Calculated properties

Crystal; Space group; Method; Shear elastic modulus [GPa]; Tensile modulus [GPa]; experimental value
Hf2SeS5; Pm, No. 6; r2SCAN+rVV10; 24; 62; -
TaTi7N8; Fm-3m, No. 225; DFT (r2SCAN); 199; 489; -
ZnMg3S4; Pmn2_1, No. 31; r2SCAN+rVV10; 23; 61; -
GaTi3C; Pm-3m, No. 221; DFT (r2SCAN); 106; 261; -
LaAl4; I4/mmm; DFT (r2SCAN); 30; 80; -
Ta2Ti3C4; C2/m, No. 12; DFT (r2SCAN); 156; 382; -
InAu3Pd6; P2_1/m, No. 11; DFT (r2SCAN); 35; 99; -
AlCo2Pa2; P4/mbm, No. 127; DFT (r2SCAN); 52; 139; -
ScBi2S4Br; P2_1/m, No. 11; r2SCAN+rVV10; 14; 36; -
CuFe2Ge2; Pmma, No. 51; DFT (r2SCAN); 72; 179; -
clinopyroxene MgGeO3; C2/c; DFT (r2SCAN); 74; 186; -
thortveitite-type lutetium pyrosilicate; -; DFT (r2SCAN); 70; 184; Young's modulus 178 GPa
epsilon-iron monosilicide; -; DFT-PBEsol; 153; 379; shear modulus 116.5 GPa (ultrasonic interferometry with synchrotron X-rays), Young's modulus 310 GPa
iron(II) thiocyanate; C2/m, No. 12; DFT (r2SCAN); 11; 27; -
TaAgS2; P6_3mc, No. 186; r2SCAN+rVV10; 42; 113; -
Co3AuSb12; R-3; DFT (LDA); 48; 122; -